First-principles data

formula & space group & system & method & result & experimental value \\
\hline
Sc$_{2}$MgS$_{4}$ & Fd$\bar{3}$m & temperature: 300 & Boltzmann equation in PET-MAD, on a structure that the potential relaxed and DFT didn't & direction-averaged lattice thermal conductivity at 300 K from the phonon BTE with a machine-learning interatomic potential 11.39 W/(m K); lattice thermal conductivity (LTC) along the highest-LTC direction, MLFF-based BTE, 300 K 11.39 W/(m K); lattice thermal conductivity along the least conductive direction at 300 K (BTE, machine-learned potential) 11.39 W/(m K); κ$_{L}$,max/κ$_{L}$,min at 300 K (MLIP, BTE) 1.00; isotopically pure mean κ$_{L}$ at 300 K (MLIP, BTE) 11.49 W/(m K); avg. phonon linewidth/frequency (300 K, BTE, ML potential) 0.90 % & - \\
SrO2 & Pa-3 & - & HSE06 hybrid DFT & computed E$_{gap}$ 5.18 eV & - \\
CaMgSn & F-43m & - & r2SCAN meta-GGA & density 3.35 g cm⁻³; decomposition energy (negative if stable) 94 meV atom⁻¹; atomisation energy per atom 2.91 eV per atom & - \\
Zr2BeAl3 & P63/mmc & - & r2SCAN meta-GGA & formation energy from the elements -0.49 eV per atom & - \\
Ir$_{2}$Si & Fm$\bar{3}$m & - & linear response in r²SCAN & electron-phonon interaction constant λ 0.53 & - \\
LiMg3B8C8 & P2 & - & r2SCAN meta-GGA & magnetic moment 0.00 μB/atom & - \\
In2S3 & R3m & - & r2SCAN meta-GGA & bulk modulus 29 GPa & In2S3 (I41/amd): bulk modulus 63 GPa (powder, high-pressure X-ray diffraction) \\
ReO$_{2}$ & P4$_{2}$/mnm & - & r2SCAN meta-GGA & formation energy from the elements -1.51 eV per atom & ReO2 (phase not stated): formation enthalpy -432.9 kJ/mol (298 K) \\